ferroelectric lithium tantalate was studied in DFT-PBEsol, where its unit-cell parameter a equals 5.139 Å and its cell parameter along the c axis equals 13.77 Å. Experimentally, it has a = 5.153, c = 13.767 Å (powder XRD). AgSbO₃ (silver antimonate) (Fd3̄m) was studied in DFT-PBEsol, where its unit-cell parameter a equals 10.29 Å. When it is measured, a = 10.27 Å (powder X-ray diffraction). The point defect As_Se (next to 1 Mo and 2 Nb) in NbMoSe₄ (Pmma) (1 in 16) was studied in r²SCAN+D3(BJ) (remark: doubtful: the cells may differ in a second way, such as a distortion that only some of them made, so their differences needn't come from the stated change), where its unit-cell parameter a equals 12.80 Å, its b lattice parameter equals 3.384 Å, its cell parameter along the c axis equals 5.850 Å, its average of the 3 shortest interatomic distances from the doping site equals 2.554 Å and its volume change per atom equals -0.680 %. Within DFT-PBEsol, BaSrGa₄Te₈ (C2) is found to have a unit-cell parameter a of 10.64 Å, a b lattice parameter of 8.298 Å and a cell parameter along the c axis of 10.63 Å.